DFT results

tetragonal ordered Sr0.5Ca0.5ZnCl4 (No. 82), shear strain of +3.6% between the [001] and [110] directions by hybrid DFT (HSE06) => calculated energy band gap 5.94 eV
B3N2P (I-4m2) by hybrid DFT (HSE06) => calculated energy band gap 2.29 eV
orthorhombic LaZn4In (No. 65) by HSE03 => calculated energy band gap 0.00 eV
rhombohedral Na4ZnP2 (No. 166) by PBEsol+U => calculated energy band gap 0.83 eV
cubic GeF4 (No. 217), at 6 GPa by r2SCAN+rVV10+SOC => calculated energy band gap 5.94 eV
shcherbinaite (V2O5), (100) plane strained biaxially by +3% by DFT (PBEsol) => calculated energy band gap 2.00 eV; vs expt.: unstrained V2O5 (Pmmn): optical gap 2.31 eV (powder, diffuse reflectance)
cubic Li2PtGa (No. 216) by hybrid DFT (HSE06) => calculated energy band gap 0.00 eV
Sr2CdTeO6 (Fm-3m) by r2SCAN0 => calculated energy band gap 4.51 eV; vs expt.: Sr2CdTeO6 (P21/c): band gap 3.8 eV (powder, diffuse reflectance)
hexagonal BaZnBO3F (No. 174), (11-20) biaxial strain, ε∥ = +3%, ε⊥ = 0 by DFT (r2SCAN) => calculated energy band gap 4.02 eV; vs expt.: unstrained BaZnBO3F (P-6): optical gap 5.56 eV (UV cut-off)
tetragonal ordered CuAl0.5Ga0.5S2 (No. 82) by RS-DDH+SOC => calculated energy band gap 2.58 eV
tetragonal IrIn6 (No. 123), (001) plane strained biaxially by -1% by hybrid DFT (HSE06) => calculated energy band gap 0.00 eV
2H-BaNiO3 (P63/mmc), +3% biaxial strain in the (0001) plane by hybrid DFT (HSE06) => calculated energy band gap 3.20 eV
monoclinic ordered MgHfAs0.5P1.5 (No. 6) by MN12-L => calculated energy band gap 0.00 eV
TiS2 (Pca21) by PBEsol+DMFT => calculated energy band gap 0.52 eV; vs expt.: TiS2 (C6, P-3m1): optical gap 0.7 eV (298 K, Ti1+xS2, x near 0)
rhombohedral Li3AgCl4 (No. 160) by GW (G₀W₀@HSE06) => calculated energy band gap 5.54 eV
tetragonal Cs2MgH4 (No. 139), uniaxial strain ∥ [100]: +1.6%, transverse dimensions constant by v2-sregTM => calculated energy band gap 3.00 eV